Q: What does HSE06+D3 give for C4H3P3 [Pc]?
A: The ρ is 1.425 g/cm³, the nearest-neighbor distance averaged over all atoms is 1.315 Å, the unit-cell parameter a is 6.025 Å, the b lattice parameter is 4.238 Å, the unit cell dimension c is 13.15 Å and the lattice angle β of the conventional cell is 92.33 °.

Task: estimate the MACE-MPA-0 (machine-learned potential) result for AgCd2GaO4 [Aem2].
Answer: frequency of the highest optical mode at Γ in the computed cell 584.1 cm^-1 and ΔE relative to the I-42m configuration 31.75 meV per atom

Q: What does SG4 give for HfScCu2Si2 [P2_1/m] (-1.2% biaxial strain in the (100) plane)?
A: The density of states N(E) averaged over approximately E_F ± 0.4 eV is 0.447 states/eV per atom.

Q: What does DFT-HSE06 give for Pt5Si3 [Pbam]?
A: The density of states N(E) averaged over approximately E_F ± 0.4 eV is 0.218 states/eV per atom.

Task: estimate the PET-OMat-S (machine-learned potential) result for Ti4RuAl5 [P4/mmm].
Answer: Hill-averaged shear modulus G_H 68.75 GPa, VRH Young's modulus 172.3 GPa, C11 197.7 GPa, C12 70.75 GPa, C13 92.02 GPa and C33 146.3 GPa

Q: What does r2SCAN+rVV10 give for WNbSeTe3 [P3m1] (+1.5% shear strain between [1-100] and [11-20])?
A: The density of states N(E) averaged over approximately E_F ± 0.4 eV is 0.459 states/eV per atom, the E_strain is 0.698 meV per atom and the τ is 0.570 GPa.

Q: What does r2SCAN+D3(BJ) give for Ni2CuTe6 [C2/m]?
A: The ΔE_f is -0.16 eV atom⁻¹.

Task: estimate the DFT-r2SCAN result for RuCu3Ti5 [I-4m2].
Answer: density of states N(E) averaged over approximately E_F ± 0.2 eV 1.239 states/eV per atom

Q: What does r2SCAN+SOC give for TiW2 [P6_3/mmc]?
A: The calculated bandgap energy is 0.00 eV.

Q: What does PET-OMat-S (machine-learned potential) give for Mn3Cu2Zn3 [Immm]?
A: The ΔE_f is 0.02 eV atom⁻¹.

Q: What does DFT-HSE06 give for LaLuO3 [P3m1]?
A: The calculated minimum vertical band gap is 6.061 eV.
In the lab, LaLuO3 (perovskite, Pnma) shows an optical gap of 5.6 eV.

Q: What does DFT-PBEsol give for AgTlS2 [Amm2]?
A: The ΔE_f is -0.10 eV atom⁻¹.

Q: What does DFT-HSE06 give for Ni4CoAl5 [P4/mmm]?
A: The lowest zone-center optical phonon frequency (negative if imaginary) is 100.7 cm^-1.

Task: estimate the LDA+SOC result for NbW2Mo4 [I4mm].
Answer: density of states N(E) averaged over approximately E_F ± 0.2 eV 0.478 states/eV per atom

Task: estimate the PET-MAD-S 1.6 (machine-learned potential) result for Nb4N3 [R-3m].
Answer: ΔE_f -1.04 eV atom⁻¹

Q: What does LAK give for Pb5ZnSeTe5 [P3m1]?
A: The hole eff. mass (directional harmonic avg.) is 0.672 m0.

Task: estimate the DFT-r2SCAN result for K2SiBr6 [I4/m].
Answer: V/N 30.4 A^3/atom

Q: What does r2SCAN+D3(BJ) give for C5H8F4N2O [C2/c] (-0.75% biaxial strain in the (001) plane)?
A: The V/N is 8.6 A^3/atom.
Measurements on unstrained C5H8F4N2O (C2/c) find a volume of 9.04 Å³/atom (93 K, diffraction).

Task: estimate the DFT (LDA) result for beryllia [P4_2/mnm] (+2% biaxial strain in the (100) plane).
Answer: calculated minimum vertical band gap 6.942 eV
When unstrained BeO (wurtzite, P63mc) is measured, the band gap is 10.6 eV.

Q: What does MACE-MPA-0 (machine-learned potential) give for Y2AgCd [P4/mmm] (+2.4% biaxial strain in the (001) plane)?
A: The E_strain is 6.574 meV per atom and the average in-plane stress (tensile positive) is 1.759 GPa.

Q: What does DFT-PBEsol give for alpha-trilithium nitride (+2.4% biaxial strain in the (0001) plane)?
A: The V/N is 11.4 A^3/atom.
In the lab, unstrained Li3N (P6/mmm) shows a volume of 11.36 Å³/atom (diffraction).

Task: estimate the MS-PBEl result for Ca2ScO3F [P4/nmm].
Answer: calculated bandgap energy 4.15 eV

Task: estimate the DFT-PBEsol result for TiGe [P63/mmc].
Answer: lowest zone-center optical phonon frequency (negative if imaginary) 105.0 cm^-1

Q: What does DFT-r2SCAN give for BaSrCdLaTe4 [Imma] (Imma order with 50% unlike pairs)?
A: The ΔE relative to the P2/m configuration is 1.221 meV per atom.